Computed values

Q: What does DFT-PBE give for manganese dioxide (MnO2) (P2/m, monoclinic)?
A: The volume is 9.4 Å³ per atom.
Experiment gives MnO2 (P42/mnm) a volume of 9.24 Å³/atom (diffraction).

Q: What does r²SCAN+rVV10 give for AuSrTeF (Cmme, orthorhombic)?
A: The volume is 23.2 Å³ per atom.

Task: estimate the DFT-r2SCAN result for Y4Zr3O12 (R3).
Answer: volume 13.1 Å³ per atom

Task: estimate the r²SCAN+rVV10 result for VN2F2 (P4/mmm, tetragonal).
Answer: volume 16.0 Å³ per atom